DFT results

According to r2SCANh, Ti$_8$Si$_{16}$O$_{47}$S [P1] has a formation energy of -3.1 eV/atom.

At the GGA-PBEsol level, Ni2Cu49Ge6 [Cm] shows a shear modulus of 48 GPa and a Young's modulus of 130 GPa.

According to learned potential, on a structure that it relaxed and DFT didn't, the (0001) surface of Co2AlGe2 [P-3m1] (slab: large) has an adsorption energy of COOH by a learned potential, on a structure that it relaxed and DFT didn't of -0.23 eV, an adsorption energy of HCOO by a learned potential, on a structure that it relaxed and DFT didn't of -0.33 eV and an adsorption energy of COOH less that of HCOO by a learned potential, on a structure that it relaxed and DFT didn't of 0.10 eV.

According to r²SCAN, a (01$\bar{1}$8)-oriented surface of Sc$_3$WRu$_4$ [R$\bar{3}$m] has a work function of 4.2 eV.

At the HSEsol level, CdIn$_{32}$Sn$_8$S$_{31}$ [P1] shows a computed least direct gap of 1.26 eV, a computed band gap with spin-orbit coupling of 1.27 eV, a density of 5.02 g/cm³ and an energy above competing phases of 21 meV/atom.

Experiment gives Ga0.25Al0.75N (alloy, wurtzite, P63mc) a band gap of 5.25 eV (film, 300 K, deep-UV photoluminescence). According to HSE, ordered Ga$_{0.25}$Al$_{0.75}$N [Pmn2$_1$] has a computed band gap of 5.0 eV.

According to DD-r2SCANH, chalcopyrite BeCN$_2$ has an excess of the least direct gap over the band gap by DD-r2SCANH of 0.00 eV.

According to r²SCAN, Lu$_6$Os$_6$Ga$_{16}$Si [R3m] has a bulk modulus of 117 GPa.

According to r2SCAN+U+rVV10, Tl$_2$Ti$_5$O$_{11}$ [C2/m] has a formation energy of -2.9 eV/atom.

According to r²SCAN, a (10$\bar{1}$3)-oriented surface of CrVN$_2$ [P6$_3$/mmc] has a surface energy of 2.6 J/m2.

Experimentally, Se0.5Te0.5 (alloy, P3121) has an optical gap of 0.75 eV (approximate, nominal composition, optical absorption). At the HSE06+D3 level, TeSe [P3221] shows a computed band gap of 0.8 eV.

At the evGW0 from r2SCAN level, ordered Ba$_{0.5}$Sr$_{0.5}$Te$_{0.5}$Se$_{0.5}$ [R3m] shows a least direct gap by evGW0 of 3.88 eV.

According to r2SCAN+rVV10, GdCd$_7$Zn$_8$GeTe$_7$Se$_8$ [R3m] (remark: the magnetic order is undecided) has a net magnetic moment of 0.2 μB/atom.

At the r²SCAN level, WMo$_2$C$_3$ [P$\bar{6}$m2] shows a volume of 10 Å³/atom.

According to HSE, BaY2F8 [C2/m] has a computed least direct gap of 9.58 eV.

According to r²SCAN, TaNiPd$_4$Au$_4$ [C2/m] has a density of 15.34 g/cm³, an energy above competing phases of 47 meV/atom, a cohesive energy of 4.48 eV/atom and a states at Fermi level of 0.42 per eV per atom.

At the GGA-PBEsol level, Mo5OsGaSi [P4mm] shows a formation energy of -0.1 eV/atom.

At the r²SCAN level, Ca2Rh2Sn [P4/mbm] shows a density of 6.25 g/cm³, an energy above competing phases of 85 meV/atom, a cohesive energy of 4.24 eV/atom and a states at Fermi level of 0.67 per eV per atom.

At the r²SCAN level, NiPd$_2$Te$_2$ [Ibam] shows a formation energy of -0.3 eV/atom.

According to r2SCAN+rVV10, GaAl4N5 [P21] has a density of 3.90 g/cm³, an energy above competing phases of 2 meV/atom and a cohesive energy of 5.68 eV/atom.

At the r²SCAN level, a (001)-oriented surface of ZnH(OH) [Pnma] shows a surface energy of 0.2 J/m2.

According to r²SCAN, a (001)-oriented surface of NiCu$_{16}$ZnGe$_6$ [Pm] (remark: on the Cu2ZnGe3 side of (001), next to Cu and Ni) has an energy of H2's fragments side by side in r2SCAN of -0.03 eV.

According to the study of adsorption in HSE06+D4 (starting from r2SCAN's structures), a (11$\bar{1}$)-oriented surface of m-Ni$_4$B$_3$ has an adsorption energy of H by HSE06+D4 of -0.47 eV, an adsorption energy of CO by HSE06+D4 of -1.75 eV and an adsorption energy of H less that of CO by HSE06+D4 of 1.28 eV.

According to r2SCAN+rVV10, Cu$_2$WTe$_4$ [Pban] has a volume of 28 Å³/atom.

According to r2SCAN+rVV10, BiAsO$_3$ [P2$_1$/m] has a volume of 14 Å³/atom.

Experimentally, LiGaSe2 (Pna21) has a volume of 22.98 Å³/atom (diffraction). At the r2SCAN+rVV10 level, LiGaSe2 [Pna21] shows a volume of 23 Å³/atom.

According to the study of adsorption in HSE06 (starting from r2SCAN's structures), the (010) surface of NaAgGa2O4 [Pc] (slab: large) (remark: at this coverage) has an adsorption energy of H by HSE06 of -0.25 eV.

According to r²SCAN, Pb$_8$Tc$_2$O$_{11}$ [P4/nnc] has a bulk modulus of 34 GPa.

According to r²SCAN, Sc$_8$Ti$_7$N$_{14}$ [R$\bar{3}$m] has a density of 4.76 g/cm³, an energy above competing phases of 28 meV/atom, a cohesive energy of 6.57 eV/atom and a states at Fermi level of 0.34 per eV per atom.

At the r²SCAN level, Nb$_3$Al$_2$C [P4$_1$32] shows a volume of 15 Å³/atom.

According to r²SCAN, a (111)-oriented surface of Ir$_5$Sn$_7$ [I4mm] has a surface energy of 1.2 J/m2.

At the r2SCAN+rVV10 level, the (31-40) surface of KMo3Se3 [P63/m] shows a work function of 3.5 eV.